Br₆TeTl₂ (space group P4/mnc) by HSE -> computed energy band gap 2.72 eV [observed: optical gap = 2.06 eV (optical)]
Ag₂CdSe₂ (space group P3̄m1) by r2SCAN+rVV10 -> Young's modulus E 45 GPa
CaAl2Ge2 (space group P-3m1) by HSE -> computed energy band gap 0.00 eV
In₄O₁₂Sn₃ (space group P1̄) by r²SCAN -> formation enthalpy -1.83 eV atom⁻¹
HfN (space group Pm3̄m) by r²SCAN -> maximum local moment m_max 0.24 Bohr magnetons, magnetisation μ0M 0.08 T, magnitude of the spin polarisation of the Fermi-level density of states 41 %, FM stabilisation energy against the most favourable competing order 10 meV per magnetic atom
H₂NaO₄Sb (space group P2₁/c) by r2SCAN+rVV10 -> shear modulus 60 GPa, Young's modulus E 146 GPa
Ba2BeH6 (space group C2), start: HSE06 by GW (G0W0@HSE06) -> computed energy band gap 5.16 eV
NaMnH3 (space group Pm-3m) by r²SCAN -> mass density 2.76 g/cm^3, ΔE vs. competing phases 34 meV atom⁻¹, cohesive energy 2.41 eV atom⁻¹, total density of states (TDOS) at EF 0.24 per eV per atom
V2Pt (space group P63/mmc) by GGA-PBE -> net spin moment 0.00 μB per atom
SiHIF2 (space group P-1) by r2SCAN+D4 -> average volume per atom 21.3 Å^3/atom
Br₆Hg₂Mn (space group P3̄1m) by r2SCAN+U+rVV10 -> computed min. direct gap 2.07 eV
AlO₄V (space group C2/m) by r²SCAN -> bulk modulus K 175 GPa
PTe3 (space group P321), no spin by r2SCAN+rVV10 -> mass density 4.20 g/cm^3, cohesive energy 2.57 eV atom⁻¹
Br₄In₄SnTe (space group P4̄m2) by HSEsol -> computed energy band gap 1.06 eV
Ba3Al4 (space group Immm) by r²SCAN -> formation enthalpy -0.22 eV atom⁻¹
HfCoH3 (space group Cmcm) by r²SCAN -> average volume per atom 7.7 Å^3/atom
Hg₂Mn₂Ni (space group I4/mmm) by r²SCAN (remark: the magnetic order is undecided) -> net spin moment 1.82 μB per atom
MnO₆Sr₂Tc (space group R3̄) by r²SCAN -> maximum local moment m_max 2.33 Bohr magnetons, magnetisation μ0M 0.01 T, magnitude of the spin polarisation of the Fermi-level density of states 36 %, FM stabilisation energy against the most favourable competing order -172 meV per magnetic atom
Ba₂IO₃Tb (space group P4/nmm) by r2SCAN+rVV10 -> shear modulus 30 GPa, Young's modulus E 74 GPa
rock-salt SnS (space group Fm-3m) by GGA-PBE -> formation enthalpy -0.41 eV atom⁻¹ [observed: SnS (Pnma): formation enthalpy = -100 kJ/mol (298 K)]
H₃HgTi₃ (space group Pm3̄n), double counting: fixed, kelvin: 600 by PBEsol+DMFT at 600 K with a fixed double counting, paramagnetic -> DMFT bandgap Eg in the PM phase 0.0 eV, correlation-induced mass enhancement calculated with DMFT 1.4, coefficient of the T-linear electronic heat capacity per formula unit in DMFT 26.9 mJ/(mol K²), largest PM-state long-lived site magnetic moment along one axis calculated with DMFT 0.3 Bohr magnetons, largest instantaneous local magnetic moment along one axis from DMFT 1.68 Bohr magnetons
MgPt₂Sc (space group Fm3̄m) by the RPA on formation and cohesion (on PBEsol's orbitals) -> RPA formation energy -1.08 eV atom⁻¹
I₂Ni (space group Pnma) by r2SCAN+rVV10 -> net spin moment 0.00 μB per atom
Heusler Co₂SnV by r²SCAN -> average volume per atom 13.3 Å^3/atom [observed: volume = 13.46 Å³/atom (diffraction)]
CrFe₃O₆ (space group R3̄) by HSE -> computed energy band gap 2.94 eV
YOsGe (space group P4/nmm) by r²SCAN -> formation enthalpy -0.56 eV atom⁻¹
F₆O₇V₄ (space group R3) by r2SCAN+U -> mass density 2.99 g/cm^3
I₃PS (space group P2₁/m) by r2SCAN+D4 -> computed energy band gap 1.41 eV
AsRu₂Si (space group P2₁/m) by r²SCAN -> net spin moment 0.00 μB per atom
BaLiPb₂Pd (space group P4/nmm) by r²SCAN -> average volume per atom 27.3 Å^3/atom
GaIr₂Lu (space group Cmcm) by r²SCAN -> formation enthalpy -0.69 eV atom⁻¹
ScIrGe (space group Pnma) by r²SCAN -> formation enthalpy -1.03 eV atom⁻¹